{"formula": "fcc Cr", "xc": "GGA-PBE", "mean atomic volume [A^3/atom]": 12, "measured": "volume = 12.46 Å³/atom (diffraction)"}